DFT results

[vdW-DF3-opt2] Cd3Hg2Se5 in R3m: lowest zone-center optical phonon frequency (negative if imaginary) = 16.64 cm^-1
[DD-r2SCANH] Ag3CuCl4 in I-42m, (100) in-plane biaxial strain of +1.2%: computed band gap = 3.1 eV
[LDA] Ga5P3Sb2 in R3m: heat of formation = -0.2 eV/atom
[HSE06] TiCoCuAl in Pmmm (remark: doubtful: it includes the strain energy of another functional's geometry): heat of formation = -0.2 eV/atom
[r2SCAN] ZrMo2SiC4 in P3m1, (10-10) in-plane biaxial strain of +1%: lattice parameter c = 10.23 Å, D_calc = 5.721 g/cm³, mean nearest-neighbour (NN) spacing = 1.986 Å, smallest first-neighbour distance of silicon = 1.871 Å, distance from Si to its farthest first-shell neighbor = 2.053 Å, strain component in the direction normal to (10-10) = -0.876 %
[MACE-MPA-0 (machine-learned potential)] Ba2ZnO2Cl2 in C2/m: bulk modulus K = 33 GPa
[PBEsol] RaAg2Cl6 in Immm: heat of formation = -1.1 eV/atom
[GW (G0W0 from HSE06)] AgCdGaSe3 in Cm: computed band gap = 1.0 eV
[LDA] Cd4HgS4Se in R3m: average volume per atom = 25 Å^3/atom
[PBEsol] Ca3SeSi3 in Cmmm: heat of formation = -0.4 eV/atom
[r2SCAN+SOC] NaGaIn2Br6 in R-3: computed band gap = 1.7 eV
[r2SCAN+D3(BJ)] LaFClI in R3m, (0001) in-plane biaxial strain of +1.5%: average volume per atom = 28 Å^3/atom
[HSE06] fluorite-type PtAl2: heat of formation = -1.0 eV/atom; vs measured: formation enthalpy -252 kJ/mol (quoted from the de Boer and Pretorius compilations)
[HISS] NbRu3Si4 in R3 (remark: without LO-TO splitting): highest Γ-point phonon frequency = 454 cm^-1
[MACE-MPA-0 (machine-learned potential)] BaSrSe2O6 in R-3, +1% uniaxial strain parallel to [1-100]: ΔE vs. the undeformed cell = 0.319 meV atom⁻¹, uniaxial stress (+ tensile, − compressive) = 0.548 GPa
[WC] Fe3Al2Sn in P-3m1: density of states within about 0.2 eV of the Fermi energy = 1.022 states/eV per atom, spin polarization P close to the Fermi level = -54.74 %, largest single-site spin moment (m_max) = 0.441 μ_B
[PET-MAD-S 1.6 (machine-learned potential)] Zn3SeTe2 in P63mc (remark: without LO-TO splitting): highest Γ-point phonon frequency = 232 cm^-1
[PBEsol] ScIr2Al3 in P6/mmm, at the lattice parameters of YIr2Al3: ab-plane electron-phonon resistivity at 300 K = 57.04 micro-ohm cm, ρ_c (phonon-limited, 300 K) = 16.04 micro-ohm cm, electron-phonon coupling strength λ = 0.764, electronic mean free path at T = 300 K = 4.784 nm
[WC] Na2YAsO4 in P2/m: effective mass of electrons = 0.45 m0
[PBEsol] MgIn2GeN4 in I-42m (remark: doubtful): mean high-frequency relative permittivity = 6.875, κ_l,avg (300 K) = 57.20 W/m·K, lattice thermal conductivity perpendicular to the c axis at 300 K = 58.93 W/m·K, c-axis lattice thermal conductivity at 300 K = 53.76 W/m·K, Tr(κ_L)/3 at 300 K with zero isotopic mass variance = 59.43 W/m·K, zero-frequency electronic refractive index (directional average) = 2.622
[GFN1-xTB (tight binding)] PbSi3Ge4 in Pm: computed band gap = 0.0 eV
[SevenNet-0 (machine-learned potential)] ScSbS2 in C2/c: heat of formation = -1.2 eV/atom
[r2SCAN] Y3CuSnS7 in P63, (0001) in-plane biaxial strain of +1%: lowest zone-center optical phonon frequency (negative if imaginary) = 49.04 cm^-1, mean high-frequency relative permittivity = 7.038, zero-frequency electronic refractive index (directional average) = 2.653
[r2SCAN+D3(BJ)] alpha-V2O5 in Pmmn, (100) in-plane biaxial strain of -1.5%: lowest zone-center optical phonon frequency (negative if imaginary) = 59.95 cm^-1, mean high-frequency relative permittivity = 5.284, zero-frequency electronic refractive index (directional average) = 2.299; vs measured: unstrained V2O5 (Pmmn): electronic permittivity 4, refractive index 2.42